With HSE06 hybrid DFT, we obtain for triclinic CrO6V2 in P-1, No. 2 a maximum absolute local magnetic moment on Cr (atomic-sphere integration) of 2.40 μB and a maximum absolute local magnetic moment on V (atomic-sphere integration) of 0.74 μB.

Calculations on trigonal Fe2HfO9Sr3 in P-3m1, No. 164 with HSE06 hybrid DFT yield a maximum absolute local magnetic moment on Fe (atomic-sphere integration) of 3.52 μB.

Calculations on monoclinic Br2Cl6Pb3V in C2/m, No. 12 with HSE06 hybrid DFT yield a maximum absolute local magnetic moment on V (atomic-sphere integration) of 2.51 μB.

With HSE06 hybrid DFT, we obtain for monoclinic CaK3O8V2 in C2/m, No. 12 a maximum absolute local magnetic moment on O (atomic-sphere integration) of 0.41 μB.

With HSE06 hybrid DFT, we obtain for rhombohedral IrNi2O6Tl in R3, No. 146 a maximum absolute local magnetic moment on Ni (atomic-sphere integration) of 1.67 μB and a maximum absolute local magnetic moment on Ir (atomic-sphere integration) of 0.84 μB.

With HSE06 hybrid DFT, we obtain for triclinic Cu2MgO8P2 in P1, No. 1 a maximum absolute local magnetic moment on Cu (atomic-sphere integration) of 0.80 μB.

Calculations on monoclinic K2Co(CO3)2·4H2O in P21/c, No. 14 with HSE06 hybrid DFT yield a maximum absolute local magnetic moment on Co (atomic-sphere integration) of 2.65 μB.

With HSE06 hybrid DFT, we obtain for LiFeSe4O10 in Pnc2 a maximum absolute local magnetic moment on Fe (atomic-sphere integration) of 4.08 μB.

Calculations on monoclinic Ba2CuF14Mo2 in C2/c, No. 15 with HSE06 hybrid DFT yield a maximum absolute local magnetic moment on Mo (atomic-sphere integration) of 1.05 μB and a maximum absolute local magnetic moment on Cu (atomic-sphere integration) of 0.79 μB.

With HSE06 hybrid DFT, we obtain for MoBr2Cl2 in C2/m a maximum absolute local magnetic moment on Mo (atomic-sphere integration) of 1.35 μB.

With HSE06 hybrid DFT, we obtain for monoclinic Cs2O4OsRb in C2, No. 5 a maximum absolute local magnetic moment on Os (atomic-sphere integration) of 0.35 μB and a maximum absolute local magnetic moment on O (atomic-sphere integration) of 0.20 μB.

Calculations on monoclinic Ba2NaNi3O6 in C2/m, No. 12 with HSE06 hybrid DFT yield a maximum absolute local magnetic moment on Ni (atomic-sphere integration) of 0.78 μB.

With HSE06 hybrid DFT, we obtain for La2Pa2Se7 in Imm2 a maximum absolute local magnetic moment on Pa (atomic-sphere integration) of 0.93 μB.

With HSE06 hybrid DFT, we obtain for NaRh2(P2O7)2 in P-1 a maximum absolute local magnetic moment on Rh (atomic-sphere integration) of 0.26 μB.

Calculations on orthorhombic Ba2InSe5Yb in Cmc21, No. 36 with HSE06 hybrid DFT yield a maximum absolute local magnetic moment on Yb (atomic-sphere integration) of 0.96 μB.

With HSE06 hybrid DFT, we obtain for Ca4MnFe3Si10O30 in P1 a maximum absolute local magnetic moment on Fe (atomic-sphere integration) of 3.99 μB, a maximum absolute local magnetic moment on Mn (atomic-sphere integration) of 3.29 μB and a maximum absolute local magnetic moment on O (atomic-sphere integration) of 0.13 μB.

With HSE06 hybrid DFT, we obtain for cubic Cu3O6W in Pa-3, No. 205 a maximum absolute local magnetic moment on Cu (atomic-sphere integration) of 0.74 μB.

With HSE06 hybrid DFT, we obtain for tetragonal BaCdCu2F8 in I422, No. 97 a maximum absolute local magnetic moment on Cu (atomic-sphere integration) of 0.81 μB.

Calculations on MgTi2O4 in Imma with HSE06 hybrid DFT yield a maximum absolute local magnetic moment on Ti (atomic-sphere integration) of 0.68 μB.

With HSE06 hybrid DFT, we obtain for monoclinic Ba6Br3RhSe2 in C2/m, No. 12 a maximum absolute local magnetic moment on Rh (atomic-sphere integration) of 0.12 μB.

With HSE06 hybrid DFT, we obtain for monoclinic CuTe2Zr in P21/m, No. 11 a maximum absolute local magnetic moment on Zr (atomic-sphere integration) of 0.27 μB.

Calculations on monoclinic Ca2InIrO6 in P21/c, No. 14 with HSE06 hybrid DFT yield a maximum absolute local magnetic moment on Ir (atomic-sphere integration) of 0.91 μB and a maximum absolute local magnetic moment on O (atomic-sphere integration) of 0.18 μB.

With HSE06 hybrid DFT, we obtain for monoclinic Cu3O16P4Sr3 in P21/c, No. 14 a maximum absolute local magnetic moment on Cu (atomic-sphere integration) of 0.78 μB.

Calculations on Fe2O3 in Ia-3 with HSE06 hybrid DFT yield a maximum absolute local magnetic moment on Fe (atomic-sphere integration) of 4.02 μB. Experiment gives it an ordered moment of 4.02 μB (for Fe, 10 K, neutron powder diffraction).

Calculations on orthorhombic FO7W3 in Cmmm, No. 65 with HSE06 hybrid DFT yield a maximum absolute local magnetic moment on W (atomic-sphere integration) of 0.54 μB.

Calculations on monoclinic CrF4Na2 in P21/c, No. 14 with HSE06 hybrid DFT yield a maximum absolute local magnetic moment on Cr (atomic-sphere integration) of 3.11 μB.

Calculations on cubic F6K2Mn with HSE06 hybrid DFT yield a maximum absolute local magnetic moment on Mn (atomic-sphere integration) of 2.53 μB.

Calculations on NaPbN in P-1 with HSE06 hybrid DFT yield a maximum absolute local magnetic moment on N (atomic-sphere integration) of 0.15 μB.

Calculations on monoclinic Cr2MnO8Pb in C2/m, No. 12 with HSE06 hybrid DFT yield a maximum absolute local magnetic moment on Mn (atomic-sphere integration) of 4.08 μB.

With HSE06 hybrid DFT, we obtain for orthorhombic Ni6S5 in Cmc21, No. 36 a maximum absolute local magnetic moment on Ni (atomic-sphere integration) of 1.28 μB.

Calculations on trigonal Ba3NiO9RuSb in P-3m1, No. 164 with HSE06 hybrid DFT yield a maximum absolute local magnetic moment on Ni (atomic-sphere integration) of 1.74 μB, a maximum absolute local magnetic moment on Ru (atomic-sphere integration) of 1.50 μB and a maximum absolute local magnetic moment on O (atomic-sphere integration) of 0.26 μB.

Calculations on triclinic Mn7O48P12W in P1, No. 1 with HSE06 hybrid DFT yield a maximum absolute local magnetic moment on Mn (atomic-sphere integration) of 2.60 μB and a maximum absolute local magnetic moment on O (atomic-sphere integration) of 0.23 μB.